DFT results

1T-TiSe2 in P-3m1 (at 4.5 GPa) was studied in PBE+D3(BJ), where its lattice constant a equals 3.407 angstrom, its c equals 5.651 angstrom, its crystal density equals 6.017 g cm⁻³, its mean distance to the closest neighbouring atom equals 2.513 angstrom, its shortest Se–X distance (X in the first shell) equals 2.513 angstrom and its longest Se–neighbour distance in the first coordination sphere equals 2.513 angstrom. In the lab, TiSe2 (CdI2 type, P-3m1) at ambient pressure shows a = 3.548, c = 5.998 Å. In the lab, TiSe2 (hexagonal, P-3m1) at ambient pressure shows a density of 5.26 g/cm³.

Cs in Im-3m was studied in GGA-PBEsol, where its V/N equals 108 A^3/atom. As measured, Cs (Im-3m) has a volume of 111.66 Å³/atom (78 K, diffraction).

Within GGA-PBEsol, Nb$_3$AsP$_2$ in Cm (Cm atomic arrangement with 42% mixed pairs) is found to have a formation energy of -1.0 eV/atom.

B2 PtAl was studied in GGA-PBEsol, where its density of electronic states g(E) within roughly 0.2 eV on either side of the Fermi level equals 0.326 states/eV per atom and its mean magnitude of the group velocity on the Fermi surface equals 10.23 10⁵ m/s.

Within GGA-PBEsol, hexagonal-diamond germanium (biaxial ε$_∥$ = -1.6%, (10$\bar{1}$0) plane) is found to have a V/N of 22 A^3/atom. When unstrained Ge (Fd-3m) is measured, the volume is 22.64 Å³/atom (298 K, diffraction).

PbNb$_2$O$_6$ (lead metaniobate) in R3 (biaxial ε$_∥$ = -1%, (0001) plane) was studied in r2SCAN meta-GGA (remark: doubtful), where its computed minimum direct band gap equals 3.053 eV.

Within DFT-LDA, Hf$_3$Nb$_2$C$_5$ in R$\bar{3}$m (biaxial ε$_∥$ = +2.4%, (0001) plane) is found to have a V/N of 12 A^3/atom.

HgAs$_2$O$_6$ in P$\bar{3}$1m was studied in GGA-PBE, where its lowest Γ-point phonon frequency excluding acoustic modes (imaginary reported as negative) equals 88.81 cm-1.

Within rVV10, MnMgCl2Br2 in C2/m is found to have a V/N of 25 A^3/atom.

Si$_2$CGe in P3m1 was studied in PET-MAD-S 1.6 (machine-learned potential), where its formation energy equals 0.3 eV/atom.

Within GGA-PBE, Nb$_3$Ir in Pm$\bar{3}$n is found to have a density of electronic states g(E) within roughly 0.2 eV on either side of the Fermi level of 0.658 states/eV per atom.

Within DFT-LDA, AgCuNiSn in F$\bar{4}$3m is found to have a V/N of 14 A^3/atom.

Within GGA-PBEsol, La$_2$AlInGeSi in Imm2 (under uniaxial strain of +1.5% in the [100] direction, other dimensions fixed) is found to have a density of electronic states g(E) within roughly 0.2 eV on either side of the Fermi level of 0.276 states/eV per atom, a strain energy per atom of 1.604 meV/atom and a stress along the uniaxial loading direction (positive for tension) of 1.563 GPa.

A two-dimensional structure of Al$_2$SeS was studied in RPBE, where its ionization potential equals 5.9 eV.

SrCaTi$_2$O$_6$ in I$\bar{4}$2m (biaxial ε$_∥$ = +1.6%, (001) plane) was studied in GGA-PBEsol, where its V/N equals 12 A^3/atom.

Within DFT-LDA, MnCoSb2As2 in Pm (at 12 GPa) is found to have a computed band gap E$_g$ of 0.0 eV.